{"formula": "MnCuSrTe3", "sg": "P21/m, no. 11", "case": "(001) slab, 9.0 Å film", "xc": "DFT-LDA", "net magnetic moment μ [μ_B/atom]": 0.7}
{"formula": "In5Hf2", "case": "(100) film, about 10 Å thick, with Zn for the outermost In", "xc": "GGA-PBEsol", "vacuum work function [eV]": 4.0}
{"formula": "NiPt4", "sg": "I4/m, no. 87", "xc": "GGA-PBEsol", "heat of formation [eV per atom]": 0.0}
{"formula": "InAuHf", "sg": "Cmcm, no. 63", "case": "(001) slab, 8.4 Å film", "xc": "rev-vdW-DF2", "remark": "doubtful: it includes the strain energy of another functional's geometry", "E_surf [J/m²]": 1.4}
{"formula": "In2MgSr8", "sg": "Immm, no. 71", "case": "(001) slab, 16.1 Å film", "xc": "HSE", "remark": "doubtful: it includes the strain energy of another functional's geometry", "E_surf [J/m²]": 0.4}
{"formula": "Zr3Hf2Se10", "sg": "C2/m, no. 12", "case": "sheet, 2 layers", "xc": "N12-SX", "calculated minimum direct energy gap [eV]": 1.239}
{"formula": "InZr2", "sg": "P63/mmc, no. 194", "case": "neutral indium vacancy (V_In), 36-atom cell", "xc": "r2SCAN+D3(BJ)", "N(E) within ~0.4 eV of EF [states/eV per atom]": 1.030}
{"formula": "ScBaP", "sg": "P4/nmm, no. 129", "case": "(101) slab, 7.8 Å film", "xc": "r2SCAN+SOC", "remark": "doubtful: it includes the strain energy of another functional's geometry", "E_surf [J/m²]": 0.9}
{"formula": "Cu5Pt5Y2", "sg": "Pmmm, no. 47", "case": "neutral platinum-on-yttrium antisite (Pt_Y) (6-fold site), 24-atom cell, from the pure elements", "xc": "DFT-LDA", "remark": "doubtful: it includes the strain energy of another functional's geometry", "ΔEf [eV]": 4.3}
{"formula": "BaScAuS3", "sg": "P21/m", "case": "(010) surface, 9.8 Å film", "xc": "HSE", "mean NN distance [Å]": 2.530, "slab thickness d between the centres of the outermost atoms [Å]": 10.19, "minimum interatomic distance [Å]": 2.337}
{"formula": "delafossite CuLaO2", "sg": "R-3m, no. 166", "case": "arsenic at the copper position (As_Cu), 1 in 8", "xc": "r2SCAN+D4", "remark": "doubtful: differences from other cells or methods may come from unequal k-meshes, smearings or other settings", "maximum local spin moment [μ_B]": 0.440}
{"formula": "SnSi5C3Ge3", "sg": "Pmm2, no. 25", "case": "boron at the carbon position (B_C) (site 1 of 3), 1 in 12", "xc": "r2SCAN+SOC", "N(E) within ~0.4 eV of EF [states/eV per atom]": 0.096}
{"formula": "ReFeCa2O6", "sg": "P21/c, no. 14", "observed": "a = 5.403, b = 5.528 Å (powder, X-ray diffraction, on the paper's own axes)", "xc": "GGA-PBEsol", "remark": "doubtful", "cell length a [Å]": 5.337, "b-axis lattice constant [Å]": 5.528, "unit-cell parameter c [Å]": 9.285, "density [g/cm^3]": 6.179, "mean NN distance [Å]": 2.014, "conventional-cell β [deg]": 124.9}
{"formula": "VLiF4", "sg": "Cmmm, no. 65", "case": "(010) slab, 10.0 Å film", "xc": "GGA-PBEsol", "vacuum work function [eV]": 5.1}
{"formula": "PtNi3Co2Si6", "sg": "Pm, no. 6", "xc": "r²SCAN", "heat of formation [eV per atom]": -0.4}
{"formula": "InAl6P4As3", "sg": "R3m", "case": "Ge substituting for P (site 3 of 4), 1 in 12", "xc": "HSE", "calculated maximum bandgap in the neighbourhood of the Fermi energy [eV]": 1.761, "calculated gap between the highest occupied and lowest unoccupied levels [eV]": 0.000}
{"formula": "Th3P4-type Hf3N4", "case": "bismuth at the hafnium position (Bi_Hf), 1 in 12", "xc": "r²SCAN", "remark": "doubtful", "energy of substitution [eV]": 8.3}
{"formula": "WC-type NbN", "sg": "P-6m2, no. 187", "case": "lithium at the niobium position (Li_Nb), 1 in 18", "xc": "HSE", "energy of substitution [eV]": 2.8}
{"formula": "pyrite-type GeN2", "case": "chlorine at the nitrogen position (Cl_N), 6.25% Cl", "xc": "r²SCAN", "calculated maximum bandgap in the neighbourhood of the Fermi energy [eV]": 1.423, "calculated gap between the highest occupied and lowest unoccupied levels [eV]": 1.423}
{"formula": "Ga3BNAs3", "sg": "Cm, no. 8", "xc": "r²SCAN", "N(E) within ~0.2 eV of EF [states/eV per atom]": 0.055}
{"formula": "Rh2CoSe2S2", "sg": "Imma, no. 74", "xc": "SevenNet-0 (machine-learned potential)", "remark": "doubtful: the cell and its end members may not have kept one structure", "mixing energy relative to CoRh2S4 and CoRh2Se4 in the Fd-3m structure [meV atom⁻¹]": 8.858}
{"formula": "FeTaB4", "sg": "P6/mmm, no. 191", "case": "(11-20) slab, 4.6 Å film", "xc": "GGA-PBEsol", "E_surf [J/m²]": 2.9}
{"formula": "AlIn2PAs2", "sg": "Pm, no. 6", "xc": "GGA-PBEsol", "median of the optical transition energies [eV]": 3.803}
{"formula": "CrSbS3", "sg": "Pnma, no. 62", "case": "(001) slab, 6.3 Å film", "xc": "r2SCAN+rVV10", "E_surf [J/m²]": 0.3}
{"formula": "IrAs3", "sg": "Im-3", "case": "Ni substituting for Ir, 1 in 8", "xc": "DFT-LDA", "remark": "doubtful: it includes the strain energy of another functional's geometry", "energy of substitution [eV]": 1.3}
{"formula": "rutile TiO2", "sg": "P42/mnm", "case": "Li substituting for Ti, 1 in 16", "observed": "undoped TiO2 (rutile, P42/mnm): band gap 3.0 eV (direct)", "xc": "r²SCAN", "calculated maximum bandgap in the neighbourhood of the Fermi energy [eV]": 2.040, "calculated gap between the highest occupied and lowest unoccupied levels [eV]": 0.000}
{"formula": "Al3GaP2Sb2", "sg": "Cm, no. 8", "case": "germanium at the antimony position (Ge_Sb) (site 2 of 2), 1 in 12", "xc": "r²SCAN", "calculated maximum bandgap in the neighbourhood of the Fermi energy [eV]": 0.757, "calculated gap between the highest occupied and lowest unoccupied levels [eV]": 0.000}
{"formula": "Ni3Sc2Y", "case": "(110) film, about 9 Å thick", "xc": "r²SCAN", "N(E) within ~0.2 eV of EF [states/eV per atom]": 0.623}
{"formula": "Al2In3NP4", "sg": "Cm, no. 8", "xc": "r2SCANh", "calculated maximum bandgap in the neighbourhood of the Fermi energy [eV]": 1.363, "calculated gap between the highest occupied and lowest unoccupied levels [eV]": 1.363}
{"formula": "GaFeHf4", "sg": "P4/mcc, no. 124", "xc": "MACE-MPA-0 (machine-learned potential)", "frequency of the lowest Γ-point optical mode (negative values denote imaginary frequencies) [cm-1]": 61.12}
{"formula": "Cd4HgO5", "sg": "C2/m", "case": "(100) surface, 14.4 Å film", "xc": "optPBE-vdW", "vacuum work function [eV]": 5.0}
{"formula": "β-Cr2N", "sg": "P-31m", "case": "B substituting for N (site 1 of 2), 11.1% B", "xc": "GGA-PBEsol", "cell length a [Å]": 4.754, "unit-cell parameter c [Å]": 4.343, "mean dopant–neighbour distance over the 6 closest atoms [Å]": 2.009, "ΔV_atom/V_atom [%]": 1.130}